DFT results

DFT-LDA gives indium(I) chloride in Cmcm a computed band gap of 0.8 eV.
mBJ gives the indium scandium oxide InScO₃ in C2/m a computed band gap of 4.6 eV.
r2SCAN meta-GGA predicts that the cobalt indium telluride Co₃In₂Te₂ in R3̄m has a computed band gap of 0.0 eV.
PBE0@PBE gives the lead strontium hafnium oxide PbSrHf₂O₆ in Amm2 (with the lattice vectors of BaSrHf₂O₆) a computed band gap of 5.8 eV.
DFT (PBE) predicts that the barium strontium tantalum oxide BaSrTa₂O₆ in Amm2 (under 8 GPa) has a computed band gap of 0.0 eV.
PBE+D3(BJ) gives In₂SeS in R3m a computed band gap of 0.5 eV.
Experimentally, TiO2 (phase not stated) has a band gap of 3.05 eV (above 800 K). r2SCAN meta-GGA predicts that titania in P3₁21 has a computed band gap of 3.9 eV.
vdW-DF-cx predicts that HfTa₂C₂Si in P3̄m1 (under 2.5 GPa) has a computed band gap of 0.0 eV.
DFT (PBE) predicts that FeMnPtNi intermetallic in Pmmm (remark: not the ground state) has a computed band gap of 0.0 eV.
HSE06@PBE gives ZnN₂H₄Se in P2₁ a computed band gap of 3.6 eV.
HSE06 hybrid DFT predicts that a sheet of GeInSbTe4 (on the lattice of GeBiSbTe4) (remark: doubtful: the step to a band edge, which was taken from another method's bands, may not hold here) has a computed band gap of 0.0 eV.
rVV10 gives AlB₃N₄ in C2/m a computed band gap of 2.8 eV.
DFT (PBEsol) gives an isolated sheet of SnSSe a computed band gap of 0.9 eV.
DFT (PBEsol) gives VNbO4 in P21/c (spins ferromagnetic) a computed band gap of 0.0 eV.
HSE06 hybrid DFT predicts that an isolated sheet of cadmium magnesium chloride CdMgCl₄ has a computed band gap of 5.6 eV.
In experiments on MoSSe (P3m1), the optical gap is 1.78 eV (film, 1 layer, 0 K, photoluminescence of the neutral exciton). HSE06 hybrid DFT predicts that MoSSe in P6̄m2 (-1.5% biaxial strain parallel to (0001)) has a computed band gap of 1.3 eV.
DFT (PBE) predicts that TiSi5C6 in P3m1 has a computed band gap of 1.0 eV.
HSE06@PBE predicts that the indium aluminum oxide InAlO₃ in Imma (+2% biaxial strain parallel to (010)) has a computed band gap of 3.0 eV.
When ScNbO4 (monoclinic wolframite-type, P2/c) is measured, the band gap is 4.8 eV (powder, UV-vis diffuse reflectance). r2SCAN meta-GGA predicts that scandium niobate in P4̄m2 has a computed band gap of 2.3 eV.
r2SCAN meta-GGA gives lithium scandate in P4₁2₁2 a computed band gap of 4.9 eV.
PBE0 predicts that the cesium silver bismuth fluoride Cs₂AgBiF₆ in Fm3̄m has a computed band gap of 4.9 eV.
SCAN predicts that CuAu-ordered AlGaAs₂ has a computed band gap of 1.4 eV.
r2SCAN meta-GGA gives Mo₃TiS₅Se₃ in P3m1 a computed band gap of 0.0 eV.
Experiment gives unstrained GaP (F-43m) a band gap of 2.26 eV (300 K). HSE06@PBE predicts that gallium(III) phosphide in R3̄m (+2.4% biaxial strain parallel to (0001)) has a computed band gap of 1.6 eV.
DFT (PBEsol) predicts that NiCu₃Al₄ intermetallic in P4/mmm (+0.75% biaxial strain parallel to (110)) has a computed band gap of 0.0 eV.
DFT-LDA gives In₃AsSb₂ in Cm (ordered Cm structure) a computed band gap of 0.0 eV.
In experiments on unstrained HgSe (F-43m), the band gap is 0.0 eV (zero-gap material). mBJ predicts that zinc-blende HgSe in F-43m (+2.4% biaxial strain in the (001) plane) has a computed band gap of 0.0 eV.
AM05 predicts that Ag₂CuSn intermetallic in I4̄m2 has a computed band gap of 0.0 eV.
DFT (PBEsol) gives Cd₂PI in R3m (+0.75% biaxial strain parallel to (0001)) (remark: doubtful: the gap is so narrow that the bands may be crossed or inverted) a computed band gap of 0.1 eV.
DFT-LDA gives Pt₂S₂SeTe in C2/m (+1% strain applied along the [010] axis) a computed band gap of 0.0 eV.
In the lab, unstrained WSe2 (2H, P63/mmc) shows a band gap of 1.2 eV (bulk, indirect). GW (G0W0 from PBE) gives 2H-WSe2 in P63/mmc (+2% biaxial strain in the (0001) plane) (remark: doubtful) a computed band gap of 0.9 eV.
HSE06@PBE predicts that the tin silicide SnSi₂ in Cm has a computed band gap of 0.8 eV.